Computed values

We ran SG4 on In2Ga3PAs4 (space group R3m) and found that its volume is 24.2 Å³/atom. We ran PET-OMat-S (machine-learned potential) on rock-salt PbSe (space group Fm-3m) and found that its volume is 30.0 Å³/atom. When PbSe (Fm-3m) is measured, the volume is 28.67 Å³/atom (298 K, diffraction).